Q: What does DFT (PBEsol) give for hexagonal Ge3Si3N8 (P-6, hexagonal) (uniaxially strained by -3% along [11-20])?
A: The volume per atom is 11.2 Å³ per atom.

Q: What does PET-OMat-S (machine-learned potential) give for Cd4Mg4Te7Se (P3m1)?
A: The volume per atom is 34.5 Å³ per atom.

Q: What does GFN1-xTB (tight binding) give for rhombohedral GaIn3P3As (R3m, rhombohedral)?
A: The volume per atom is 25.6 Å³ per atom.

Task: estimate the CHGNet 0.3.0 (machine-learned potential) result for rhombohedral Sc3In2N5 (R-3m, rhombohedral).
Answer: volume per atom 12.1 Å³ per atom

Task: estimate the Tersoff (force field) result for monoclinic GeSi3 (P2/m, monoclinic) (uniaxially strained by -0.5% along [100]).
Answer: volume per atom 20.6 Å³ per atom

Task: estimate the DFT-LDA result for MgCdSe2 (P63mc).
Answer: volume per atom 26.7 Å³ per atom

Task: estimate the r2SCAN meta-GGA result for trigonal zinc(II) sulfide (P3m1, trigonal) (biaxially strained by -3.6% in the (0001) plane).
Answer: volume per atom 18.6 Å³ per atom
In the lab, unstrained ZnS (10-layer polytype, P63mc) shows a volume of 19.76 Å³/atom (diffraction).

Q: What does DFT (PBEsol) give for trigonal AgKBr2 (P-3m1, trigonal) (under an applied pressure of 2 GPa)?
A: The volume per atom is 26.4 Å³ per atom.

Q: What does GFN1-xTB (tight binding) give for orthorhombic PbSi3C4 (Amm2, orthorhombic) (Pm ordering)?
A: The volume per atom is 12.5 Å³ per atom.

Task: estimate the DFT (PBE) result for monoclinic Zn2SnCdO4 (C2/m, monoclinic).
Answer: volume per atom 13.1 Å³ per atom

Task: estimate the DFT-LDA result for beta-gallium monotelluride.
Answer: volume per atom 29.3 Å³ per atom
As measured, GaTe (C2/m) has a volume of 29.94 Å³/atom (diffraction).

Task: estimate the DFT (PBEsol) result for trigonal Zn2Cd2Se2TeS (P3m1, trigonal).
Answer: volume per atom 25.6 Å³ per atom

Q: What does DFT (PBEsol) give for rhombohedral Cu3InO2 (R-3m, rhombohedral)?
A: The volume per atom is 15.4 Å³ per atom.

Task: estimate the PET-OMat-S (machine-learned potential) result for monoclinic NiTiZr2Si4 (Pm, monoclinic) (uniaxially strained by -1% along [010]).
Answer: volume per atom 15.6 Å³ per atom

Q: What does RPBE give for orthorhombic hafnium zirconate (Cmmm, orthorhombic)?
A: The volume per atom is 13.2 Å³ per atom.

Q: What does MACE-MPA-0 (machine-learned potential) give for trigonal ZnCdO2 (P3m1, trigonal) (biaxially strained by +1.5% in the (0001) plane)?
A: The volume per atom is 14.8 Å³ per atom.

Q: What does PET-OMat-S+D3(BJ) (machine-learned potential) give for rhombohedral Al3NO3 (R-3m, rhombohedral) (uniaxially strained by +2% along [0001])?
A: The volume per atom is 9.3 Å³ per atom.

Task: estimate the PET-OMAD-S (machine-learned potential) result for NaCl-type caesium hydride.
Answer: volume per atom 30.6 Å³ per atom
In the lab, CsH (Fm-3m) shows a volume of 32.40 Å³/atom (diffraction).

Q: What does DFT (PBEsol) give for cubic Zn3CdS4 (P-43m, cubic)?
A: The volume per atom is 20.6 Å³ per atom.

Q: What does PBE+U give for Ni3ZnTa2O9 (P3c1)?
A: The volume per atom is 11.0 Å³ per atom.

Q: What does PBE+U+D3(BJ) give for monoclinic SnCdCu2O4 (C2/m, monoclinic) (biaxially strained by +1.5% in the (001) plane)?
A: The volume per atom is 14.6 Å³ per atom.

Task: estimate the DFT (PBEsol) result for orthorhombic NbBiCa2O6 (Pmm2, orthorhombic).
Answer: volume per atom 16.4 Å³ per atom

Q: What does DFT (PBEsol) give for trigonal Al5InN5Sb (P3m1, trigonal)?
A: The volume per atom is 13.4 Å³ per atom.

Q: What does vdW-DF2 give for monoclinic TiGe3O8 (C2/m, monoclinic)?
A: The volume per atom is 10.8 Å³ per atom.

Q: What does GFN1-xTB (tight binding) give for wurtzite indium monophosphide (uniaxially strained by +1.2% along [0001])?
A: The volume per atom is 26.9 Å³ per atom.
In the lab, unstrained InP (F-43m) shows a volume of 25.41 Å³/atom (diffraction).

Task: estimate the GFN1-xTB (tight binding) result for trigonal Pt3Ti2Se10 (P-3m1, trigonal) (biaxially strained by -1.2% in the (0001) plane).
Answer: volume per atom 18.5 Å³ per atom

Q: What does MACE-MPA-0+D3(BJ) (machine-learned potential) give for WMo3S8 (Pmm2) (-3% biaxial strain in the (010) plane)?
A: The volume per atom is 17.1 Å³ per atom.

Task: estimate the DFT (PBE) result for cubic Al3NiNd (Pm-3m, cubic).
Answer: volume per atom 18.2 Å³ per atom

Task: estimate the DFT (PBEsol) result for Sn (Pm-3m).
Answer: volume per atom 27.7 Å³ per atom
Experimentally, Sn (I41/amd) has a volume of 27.06 Å³/atom (298 K, diffraction).

Task: estimate the PET-OMat-S (machine-learned potential) result for Pd (Fm-3m).
Answer: volume per atom 15.3 Å³ per atom
As measured, Pd (Fm-3m) has a volume of 14.75 Å³/atom (diffraction).

Q: What does r2SCAN meta-GGA give for omega-elemental tantalum (P6/mmm, hexagonal)?
A: The volume per atom is 18.5 Å³ per atom.
In experiments on Ta (P-421m), the volume is 18.34 Å³/atom (diffraction).

Task: estimate the r2SCAN meta-GGA result for bixbyite lanthanum(III) oxide (biaxially strained by +2.4% in the (111) plane).
Answer: volume per atom 18.9 Å³ per atom
Experiment gives unstrained La2O3 (Ia-3) a volume of 18.62 Å³/atom (diffraction).